First-principles data

## Co4Ni (C2/m, No. 12), (100) face, t_film = 3.5 Å
PBEsol results
net magnetization: 1.54 Bohr magnetons per atom

## americium trichloride (P63/m, No. 176)
LDA+U results
volume per atom: 23.2 Å^3/atom
experiment: volume = 24.86 Å³/atom (diffraction)

## Sc2SiGe (Pm, No. 6)
MACE-MPA-0 (machine-learned potential) results
volume per atom: 18.6 Å^3/atom

## LaTaO4 (Cmc21), Te substituting for Ta, 12.5% Te
HSE06 results
computed max. energy gap near EF: 2.312 eV
computed gap between the highest occupied and lowest unoccupied levels: 1.330 eV
net spin magnetization integrated over the cell: 1 Bohr magnetons
maximum local spin moment: 0.151 Bohr magnetons

## Lu8O8H5F3 (R3m)
PBEsol results
computed E_gap: 3.58 eV

## Zn2MnNbO6 (P1, No. 1)
MACE-MPA-0 (machine-learned potential) results
volume per atom: 11.4 Å^3/atom

## CsLiHgSe2 (I-4m2)
r2SCAN results
computed E_gap: 1.34 eV

## InAl8 (I4/mmm, No. 139)
HSE06 results
computed E_gap: 0.00 eV

## CoCrAs2 (Pmn21, No. 31), (100) face, t_film = 5.2 Å
HSE06 results
WF: 4.58 eV

## Cs5AuAs2 (R-3m), (11-20) surface, 15.3 Å film
HSE06 results
mean nearest-neighbor separation: 3.197 Å
height difference between the highest and lowest nuclei in the film: 13.66 Å
closest atom–atom distance: 2.502 Å

## In2AlGaSe6 (P1, No. 1)
MGGAC results
remark: doubtful
hole effective mass (harmonic mean over directions): 0.599 m_e

## Pb4GeTe5 (I4, No. 79), (110) face, t_film = 14.2 Å
r2SCAN results
computed Eg^dir: 1.411 eV

## Ca2Au2PSb (P3m1, No. 156), neutral phosphorus vacancy, 24-atom supercell, elemental reference states
SCAN+rVV10 results
remark: doubtful: it includes the strain energy of another functional's geometry
defect formation enthalpy ΔHf: 2.02 eV

## MgPd3P (P21/m, No. 11), (010) face, t_film = 3.9 Å
r2SCAN+rVV10 results
electronic DOS in a window of about ±0.2 eV centered on the Fermi energy: 0.377 states/eV per atom

## Pt5Ni4Cu (P4/mmm, No. 123)
MACE-MPA-0 (machine-learned potential) results
frequency of the lowest Γ-point optical mode (negative values denote imaginary frequencies): 43.43 cm⁻¹

## SrPd2GaSi (P4/nmm, No. 129)
r2SCAN results
electronic DOS in a window of about ±0.2 eV centered on the Fermi energy: 0.561 states/eV per atom

## NaGeBiTe3 (P3m1)
rVV10 results
electron band mass: 0.16 m_e

## Be2Hf (Cmmm)
optB86b-vdW results
computed E_gap: 0.00 eV

## Heusler TaNi2Ga, (110) face, t_film = 10.4 Å
r2SCAN results
WF: 4.55 eV

## Ba2WMoO8 (I-4), Cl substituting for O (next to 1 W), 1 in 16
DD-RSH-CAM results
remark: doubtful: differences from other cells or methods may come from unequal k-meshes, smearings or other settings
maximum local spin moment: 0.433 Bohr magnetons

## CoCuInBi (Pmn21, No. 31)
PBEsol results
formation energy per atom: 0.14 eV/atom

## In5Ga3Se5S3 (P3m1, No. 156), neutral indium vacancy (site 4 of 5), 48-atom supercell, elemental reference states
vdW-DF2 results
remark: doubtful: it includes the strain energy of another functional's geometry
defect formation enthalpy ΔHf: 2.65 eV

## Cd3Zn2S2Te3 (R3m, No. 160), (11-20) face, t_film = 8.5 Å
PET-MAD-S 1.6+D3(BJ) (machine-learned potential) results
surface energy σ: 0.32 J m⁻²

## CaYPd5Si2 (P4/mmm, No. 123), neutral silicon vacancy, 36-atom supercell, elemental reference states
PET-OMAD-S (machine-learned potential) results
defect formation enthalpy ΔHf: 2.35 eV